At the r2SCAN+rVV10 level, Fe3PdPtNi7 (Pmmm) shows a volume of 11.6 Å³ per atom.
According to PET-MAD-S 1.6 (machine-learned potential), Na2LaBiSe4 (#10) has a formation energy of -1.44 eV per atom.
At the r²SCAN level, Pb3SnS3Te (#38) shows a formation energy of -0.53 eV per atom.
At the r²SCAN level, LiMgLa2Ru2Si4 (C222) (+3% biaxial strain in the (001) plane) shows a lattice constant a of 6.127 Å, a lattice constant b of 10.73 Å, a lattice constant c of 5.813 Å, a density of 5.417 g/cm³, a mean distance to the nearest neighbour of 2.613 Å and a shortest distance from Mg to its first shell of neighbours of 2.560 Å.
At the PBEsol+DMFT level, LaFePdSb2 (#129) shows a largest lasting moment of a d shell in the paramagnet of 0.810 μB, a largest instantaneous moment of a d shell of 1.848 μB and a mass enhancement of the quasiparticles of 1.587.
At the r²SCAN level, BeAg2SnSe4 (#82) shows a mean electron effective mass of 0.12 electron masses.
According to PET-OMat-S+D3(BJ) (machine-learned potential), Mg3Be3Se5Te (#156) has an elastic constant C44 of 16.00 GPa, a Poisson's ratio (Hill average) of 0.320, a longitudinal speed of sound in a polycrystal of 4.747 km/s, a transverse speed of sound in a polycrystal of 2.443 km/s and an elastic Debye temperature of 290.7 K.
At the HSE12s level, Mg2GdCu (#139) shows a bulk modulus of 43 GPa.
According to LDA+U, TlCrF6 (R-3) (+1.5% biaxial strain in the (0001) plane) has a net magnetic moment of 0.38 μB per atom.
At the r2SCAN-L level, WSi (#129) shows a formation energy of -0.14 eV per atom.
At the r2SCAN+D3(BJ) level, C6H14S5 (C2) (at 3 GPa) shows a mean electron effective mass of 1.06 electron masses.
At the GGA-PBEsol level, HfNb2Mo (#71) shows a density of states within about 0.2 eV of the Fermi level of 1.091 states/eV per atom and a mean Fermi velocity of 4.240 10⁵ m/s.
At the MS2 level, In2NSb (#160) shows a density of states within about 0.2 eV of the Fermi level of 0.313 states/eV per atom and a mean Fermi velocity of 4.927 10⁵ m/s.
According to r²SCAN, TiFeSn (#194) has a density of states within about 0.2 eV of the Fermi level of 0.805 states/eV per atom.
According to PET-MAD-S 1.6+D3(BJ) (machine-learned potential), a 2D sheet of Sb4S3Se3 (biaxial strain ε_∥ = +2%) has an energy relative to the unstrained cell of 3.473 meV/atom and a mean in-plane stress, positive in tension of 0.730 N/m.
According to GGA-PBEsol, BaLaPd2As2 (P-3m1) has a formation energy of -1.13 eV per atom.
At the M08-HX level, zinc monoxide (#156) (+3.6% biaxial strain in (0001), no Poisson relaxation) shows a calculated band gap of 5.63 eV. As measured, unstrained ZnO (wurtzite, P63mc) has a band gap of 3.4 eV (300 K).
At the rev-vdW-DF2 level, SrPbZn2O2S2 (#156) (remark: doubtful) shows a hole mass (harmonic mean over directions) of 1.408 m_e.
At the rVV10 level, CH7N7O4 (#7) (ε_biax = -0.75% in the (001) plane) shows a calculated band gap of 2.00 eV.
At the HSE06+D3 level, Te2PtS6 (C2/m) shows a volume of 24.4 Å³ per atom.
According to GGA-PBEsol, Fe4CoAl5 (#123) has a volume of 11.5 Å³ per atom.
According to WC, Hg2C (Fm-3m) has a volume of 17.7 Å³ per atom.
At the HSE06 level, TaCo4Ge5 (#123) shows a density of states within about 0.2 eV of the Fermi level of 0.301 states/eV per atom, a spin polarisation near the Fermi level of 21.62 % and a largest spin moment on one atom of 1.245 μB.
At the HSE06 level, BaLuP2O8 (P-3m1) (at 8 GPa) shows a calculated band gap of 0.00 eV.
At the HSE06 level, Mg2Pb2SbPAs2 (#1) shows a calculated smallest direct gap of 0.340 eV.
At the mBEEF level, Al2Se3S2 (#8) shows a calculated smallest direct gap of 1.886 eV.
At the vdW-DF level, KH2PO3S (Cm) shows a volume of 15.0 Å³ per atom. In the lab, KH2PO3S (Cm) shows a volume of 14.40 Å³/atom (293 K, diffraction).
According to r²SCAN, SiC (P3m1) has a static dielectric constant of 9.9. In the lab, SiC (6H, P63mc) shows a static permittivity of 10.2 (low frequency).
At the rev-vdW-DF2 level, WMo3S2Te6 (#44) (ε_biax = +1.5% in the (010) plane) shows a hole mass (harmonic mean over directions) of 1.298 m_e and a mean in-plane stress, positive in tension of 2.442 GPa.
According to HSEsol, Ba3Sr3Ir3Al2Ga (#8) (+1.6% strain applied along the [010] axis) has a density of states within about 0.4 eV of the Fermi level of 0.658 states/eV per atom, an energy relative to the unstrained cell of 1.144 meV/atom and a uniaxial stress, positive in tension of 0.531 GPa.
According to r²SCAN, La4NiPdN4 (#65) (ε_biax = +2.4% in the (001) plane) has a volume of 18.0 Å³ per atom.
According to HSEsol, C14H16As2S6 (P-1) (at 4 GPa) has a calculated band gap of 1.03 eV.